DFT results

tetragonal intermetallic CrMn2Ni in P4/mmm
functional: DFT (PBEsol)
remark: doubtful
average volume per atom: 11 Å³/atom

monoclinic rubidium lithium oxide RbLiO6 in C2/m
functional: MACE-MPA-0 (machine-learned potential)
remark: doubtful: it relaxed to a cell whose proportions differ from the given one's by over 8%
average volume per atom: 16 Å³/atom

tetragonal lithium strontium gold oxide LiSr2AuO4 in P4/mmm
functional: r2SCAN meta-GGA
average volume per atom: 14 Å³/atom

rhombohedral lithium iridium sulfide LiIrS2 in R-3m
functional: WC
average volume per atom: 16 Å³/atom

NaLi2Sb in Amm2
functional: DFT (PBEsol)
average volume per atom: 30 Å³/atom

hexagonal intermetallic YZrAl6 in P-6m2
functional: DFT (PBEsol)
average volume per atom: 18 Å³/atom

B3 AlP, (110)-plane biaxial strain: -0.5%
functional: r2SCAN meta-GGA
average volume per atom: 20 Å³/atom

rhombohedral rubidium potassium fluoride RbKF2 in R-3m
functional: SCAN+rVV10
average volume per atom: 20 Å³/atom

rhombohedral intermetallic CaPdAgZn in R3m
functional: vdW-DF
average volume per atom: 22 Å³/atom

HgTe in P42/mnm, +1% biaxial strain in the (001) plane
functional: Stillinger-Weber (force field)
average volume per atom: 37 Å³/atom
expt.: unstrained HgTe (F-43m): volume 34.01 Å³/atom (diffraction)

HfZrO4 in I41/a
functional: TM
average volume per atom: 11 Å³/atom

Cu5Sn2 in P4/mmm
functional: MACE-MPA-0 (machine-learned potential)
average volume per atom: 16 Å³/atom

tetragonal intermetallic WCuIrRh in I-4m2
functional: HSE06 hybrid DFT
average volume per atom: 14 Å³/atom

tetragonal mercury zinc telluride HgZn4Te5 in I-4m2
functional: r2SCAN-L
average volume per atom: 30 Å³/atom

Mg2In3 in R-3m
functional: DFT-LDA
average volume per atom: 23 Å³/atom

orthorhombic yttrium nickel boride YNiB2 in Amm2
functional: HSE06 hybrid DFT
average volume per atom: 14 Å³/atom